Calculated properties

Formula	Symmetry	Case	Method	Volume per atom [A^3/atom]	experiment
Zn3Mn	#123	+1.6% equibiaxial strain in (001)	PBE	14	unstrained Zn3Mn (Pm-3m): volume 14.38 Å³/atom (diffraction)